Calculated properties

## SnS2 (R-3m)
HSE06+D3(BJ) results
calculated E_g: 2.26 eV
measured: SnS2 (P-3m1): band gap 2.34 eV (indirect absorption edge at 5-300 K)

## Sc2RhPt (P4/mmm, #123)
HSE06 results
calculated E_g: 0.00 eV

## CuSiO3 (Pmma), +1% biaxial strain in the (001) plane
HSE06+D3(BJ) results
remark: not the ground state
calculated E_g: 3.86 eV
measured: unstrained CuSiO3 (dehydrated dioptase, R-3): band gap 3.52 eV (powder, 300 K, UV-VIS reflectance)

## ordered Sn0.375Si0.625 (R3m, #160), at 4 GPa
PBEsol results
calculated E_g: 0.00 eV